## XeF2 (I4/mmm)
r2SCAN+rVV10 results
volume: 20.1 Å³ per atom

## oxovanadium(V) phosphate (VO(PO4)) (Imm2)
r2SCAN results
bulk modulus: 60 GPa

## Ge2N3H (P-3)
r2SCAN results
energy of formation: -0.17 eV per atom

## Ba2Gd2O5 (P4mm)
r2SCAN results
net moment: 0.00 μB per atom

## zinc metasilicate (ZnSiO3) (P2_1)
DD-RSH-CAM with spin-orbit coupling results
calculated excess of the least direct gap over the band gap by DD-RSH-CAM: 0.05 eV

## TiPtO4 (Cmmm), temperature: 300, mass of: Pt, mass: 47.9
Boltzmann equation in r2SCAN+U, with Pt's mass set to 47.9 results
share of the lattice thermal conductivity that is tunnelling between modes at 300 K by the Boltzmann equation in r2SCAN+U, with one element's mass changed: 1.49 %
share of the heat-carrying phonons' scattering that is by four-phonon collisions at 300 K by the Boltzmann equation in r2SCAN+U, with one element's mass changed: 8.3 %
free path beyond which half of the heat is carried at 300 K by the Boltzmann equation in r2SCAN+U, with one element's mass changed: 40.1 nm
lattice thermal conductivity along a at 300 K by the Boltzmann equation in r2SCAN+U, with one element's mass changed: 19.62 W/(m K)
lattice thermal conductivity along b at 300 K by the Boltzmann equation in r2SCAN+U, with one element's mass changed: 18.41 W/(m K)
lattice thermal conductivity along c at 300 K by the Boltzmann equation in r2SCAN+U, with one element's mass changed: 43.50 W/(m K)

## copper monoxide (CuO) (Pbam)
r2SCAN+U results
volume: 10.5 Å³ per atom
experimental value: CuO (C2/c): volume 9.85 Å³/atom (diffraction)

## Fe2CoAs2P4 (P-1)
HSE06 results
calculated least direct gap: 1.56 eV